PBEsol, at 300 K with vibrations run on D023 Al₃Hf finished: vibrationally corrected PBEsol equilibrium volume at 300 K = 16.95 Å³/atom
PBEsol, at 300 K with vibrations run on L12 Al₃Sc finished: vibrationally corrected PBEsol equilibrium volume at 300 K = 17.12 Å³/atom
PBEsol, at 300 K with vibrations run on TaZr in P4/nmm, no. 129 finished: vibrationally corrected PBEsol equilibrium volume at 300 K = 19.98 Å³/atom
PBEsol, at 300 K with vibrations run on H-phase AlTi₂N finished: vibrationally corrected PBEsol equilibrium volume at 300 K = 13.00 Å³/atom
PBEsol, at 300 K with vibrations run on SrBa₃ in P6₃/mmc, no. 194 finished: vibrationally corrected PBEsol equilibrium volume at 300 K = 57.85 Å³/atom
PBEsol, at 300 K with vibrations run on ZnHg₂Pd₅Mg₂ in P4/mmm, no. 123 finished: vibrationally corrected PBEsol equilibrium volume at 300 K = 15.93 Å³/atom
PBEsol, at 300 K with vibrations run on xenotime YPO4 in I41/amd finished: vibrationally corrected PBEsol equilibrium volume at 300 K = 11.97 Å³/atom; vs lab value: volume = 11.94 Å³/atom (diffraction)
PBEsol, at 300 K with vibrations run on InPmTe₂ in R-3m, no. 166 finished: vibrationally corrected PBEsol equilibrium volume at 300 K = 33.77 Å³/atom
PBEsol, at 300 K with vibrations run on InPr₃O in Pm-3m, no. 221 finished: vibrationally corrected PBEsol equilibrium volume at 300 K = 24.70 Å³/atom; vs lab value: volume = 24.73 Å³/atom (120 K, diffraction)
PBEsol, at 300 K with vibrations run on PaCsO₃ in Pm-3m, no. 221 finished: vibrationally corrected PBEsol equilibrium volume at 300 K = 17.20 Å³/atom
PBEsol, at 300 K with vibrations run on ScNb4GaSi3 in P21 finished: vibrationally corrected PBEsol equilibrium volume at 300 K = 16.32 Å³/atom
PBEsol, at 300 K with vibrations run on PbCaSr in Pnma, no. 62 finished: vibrationally corrected PBEsol equilibrium volume at 300 K = 35.21 Å³/atom; vs lab value: volume = 35.84 Å³/atom (diffraction)
PBEsol, at 300 K with vibrations run on Ni₄LaSrP₄ in P4/nmm, no. 129 finished: vibrationally corrected PBEsol equilibrium volume at 300 K = 15.23 Å³/atom
PBEsol, at 300 K with vibrations run on Rh₄CeB₄ in P4₂/nmc, no. 137 finished: vibrationally corrected PBEsol equilibrium volume at 300 K = 11.71 Å³/atom
PBEsol, at 300 K with vibrations run on MoZrP in P-62m, no. 189 finished: vibrationally corrected PBEsol equilibrium volume at 300 K = 15.70 Å³/atom
PBEsol, at 300 K with vibrations run on Ga₄Nb₅ in P6₃/mcm, no. 193 finished: vibrationally corrected PBEsol equilibrium volume at 300 K = 16.35 Å³/atom; vs lab value: volume = 16.60 Å³/atom (diffraction)
PBEsol, at 300 K with vibrations run on Bi₅HfLa₃ in P6₃/mcm, no. 193 finished: vibrationally corrected PBEsol equilibrium volume at 300 K = 29.66 Å³/atom; vs lab value: volume = 29.77 Å³/atom (293 K, diffraction)
PBEsol, at 300 K with vibrations run on Sn₂CoZr₆ in P-62m, no. 189 finished: vibrationally corrected PBEsol equilibrium volume at 300 K = 20.90 Å³/atom
PBEsol, at 300 K with vibrations run on YbRu2Si2 in I4/mmm finished: vibrationally corrected PBEsol equilibrium volume at 300 K = 16.38 Å³/atom
PBEsol, at 300 K with vibrations run on BaCa in Pm-3m finished: vibrationally corrected PBEsol equilibrium volume at 300 K = 50.46 Å³/atom
PBEsol, at 300 K with vibrations run on cristobalite-type BPO₄ in I-4, no. 82 finished: vibrationally corrected PBEsol equilibrium volume at 300 K = 10.81 Å³/atom; vs lab value: volume = 10.38 Å³/atom (diffraction)
PBEsol, at 300 K with vibrations run on NdNbO4 in C2/c finished: vibrationally corrected PBEsol equilibrium volume at 300 K = 13.28 Å³/atom; vs lab value: volume = 13.14 Å³/atom (diffraction)
PBEsol, at 300 K with vibrations run on Cr₂LaB₆ in Immm, no. 71 finished: vibrationally corrected PBEsol equilibrium volume at 300 K = 9.47 Å³/atom
PBEsol, at 300 K with vibrations run on AlP in P4₂/mnm, no. 136 finished: vibrationally corrected PBEsol equilibrium volume at 300 K = 21.55 Å³/atom